First-principles data

Q: What does DFT-LDA give for Al5Co2 (No. 194)?
A: The longitudinal speed of sound is 7.67 km/s, the transverse speed of sound is 4.53 km/s and the Debye temperature is 634 K.
When it is measured, the Debye temperature is 601 K (single crystal, calorimetric, relaxation calorimetry).

Task: estimate the BLYP result for AgGdGe (No. 189).
Answer: longitudinal speed of sound 3.74 km/s, transverse speed of sound 2.13 km/s and Debye temperature 248 K